Simulation summary

La2NiMnO6 [P21/c], transition: Curie by r²SCAN+U fit to orders, Monte Carlo => TC from Jij fitted to energies of spin configurations 271 K; vs lab value: Curie temperature 288 K (roughly, by SQUID magnetometry, on a single crystal)
cubic Cs₂ThTeO₆ [Fm-3m] by DFT-HSE06 => calculated minimum vertical gap between the valence and conduction bands 4.45 eV